Formula; Space group; Functional; Cell volume per atom [A^3/atom]; measured
LaY(BO3)2; Pmc21; r2SCAN meta-GGA; 11.9; -
Pd₅AuGe; P4/mmm; r2SCAN meta-GGA; 15.9; -
Pr₂PdO₄; I4/mmm; r2SCAN meta-GGA; 14.5; -
Na2Li8O5; C2/m; r2SCAN meta-GGA; 9.4; -
Sr₃Ge₂Sb₄; P2₁/c; r2SCAN meta-GGA; 33.2; -
La₂CoO₄; I4/mmm; r2SCAN meta-GGA; 14.5; La2CoO4 (Cmce): volume 13.50 Å³/atom (diffraction)
LaNiSb₂; P4/nmm; r2SCAN meta-GGA; 24.7; -
CoSeS; P2₁3; r2SCAN meta-GGA; 15.5; -